First-principles data

When Ti7Cu4Co (Cmm2, #35) is calculated with PBEsol, the mean atomic volume is 14.4 Å³/atom.
We ran HSE06 on FeSeO (P21/c, #14) (under an applied pressure of 10 GPa) and found that its mean atomic volume is 11.4 Å³/atom.
We ran PET-OMat-S (machine-learned potential) on W3Nb2Ta3 (Immm, #71) and found that its mean atomic volume is 17.4 Å³/atom.
We ran r²SCAN on InScCu2S4 (P2221, #17) and found that its mean atomic volume is 21.1 Å³/atom.
We ran r²SCAN on Ge4Si3C (R3m) (+1.5% biaxial strain in the (11-20) plane) and found that its mean atomic volume is 19.4 Å³/atom.
When Zr2La2O7 pyrochlore (biaxially strained by +2.4% in the (111) plane) is calculated with PBEsol, the mean atomic volume is 14.5 Å³/atom. Measurements on unstrained Zr2La2O7 (Fd-3m) find a volume of 14.26 Å³/atom (diffraction).
When CoIrY2 (P4/mmm, #123) is calculated with PBEsol, the mean atomic volume is 18.8 Å³/atom.
When InAgIrMg (P-42m, #111) is calculated with MACE-MPA-0 (machine-learned potential), the mean atomic volume is 17.4 Å³/atom.
When Mn2CaP2 (I4/mmm, #139) (biaxially strained by +1% in the (001) plane) is calculated with MACE-MPA-0 (machine-learned potential), the mean atomic volume is 15.0 Å³/atom.
When Zn2MgO3 (P3m1, #156) (under uniaxial strain of +2.4% in the [11-20] direction) is calculated with PBEsol, the mean atomic volume is 11.9 Å³/atom.
When Ni3PdB2 (Fmm2, #42) (under uniaxial strain of +2% in the [100] direction) is calculated with MACE-MPA-0 (machine-learned potential), the mean atomic volume is 9.7 Å³/atom.
When V5Se4 (I4/m, #87) (under an applied pressure of 8 GPa) is calculated with PBEsol, the mean atomic volume is 14.5 Å³/atom.